Calculated properties

Within MACE-MPA-0+D3(BJ) (machine-learned potential), trigonal Mo3WS5Se3 [P3m1] (-1.6% biaxial strain in the (0001) plane) is found to have a mean atomic volume of 18.2 Å³ per atom.
Experiment gives HfO2 (Fm-3m) a volume of 11.15 Å³/atom (diffraction). cubic HfO2 [Fm-3m] was studied in MACE-MPA-0 (machine-learned potential), where its mean atomic volume equals 10.9 Å³ per atom.
Within GFN1-xTB (tight binding), monoclinic indium gallium aluminum phosphide InGaAl2P4 [Pm] is found to have a mean atomic volume of 22.7 Å³ per atom.
monoclinic scandium aluminum indium nitride Sc4AlInN6 [C2/m] (+0.5% uniaxial strain along [010]) was studied in PBEsol, where its mean atomic volume equals 11.0 Å³ per atom.
Measurements on LaTe2 (P4/nmm) find a volume of 31.74 Å³/atom (diffraction). orthorhombic lanthanum telluride LaTe2 [Pmmn] was studied in PBE+D3(BJ), where its mean atomic volume equals 30.9 Å³ per atom.
Measurements on GeO2 (P3221) find a volume of 13.53 Å³/atom (diffraction). Within LDA, alpha-quartz GeO2 [P3221] is found to have a mean atomic volume of 12.8 Å³ per atom.
Within rigid-ion Morse (force field), TiSiO4 [F-43m] (at 2 GPa) is found to have a mean atomic volume of 19.7 Å³ per atom.
tetragonal copper silver aluminum selenide CuAgAl2Se4 [I-4] (+2% biaxial strain in the (001) plane) was studied in MACE-MPA-0+D3(BJ) (machine-learned potential), where its mean atomic volume equals 23.0 Å³ per atom.
Within PBEsol, monoclinic yttrium indium gallium nitride YInGa2N4 [P2/m] is found to have a mean atomic volume of 11.4 Å³ per atom.
Within PET-MAD-S 1.6 (machine-learned potential), Pb2Sn2S2TeSe [Pmm2] (+2% biaxial strain in the (001) plane) is found to have a mean atomic volume of 30.4 Å³ per atom.
Within PET-MAD-S 1.6 (machine-learned potential), hexagonal tungsten arsenide WAs [P63mc] is found to have a mean atomic volume of 17.2 Å³ per atom.
Within PBE, CuAlSiSe4 [Aem2] is found to have a mean atomic volume of 23.6 Å³ per atom.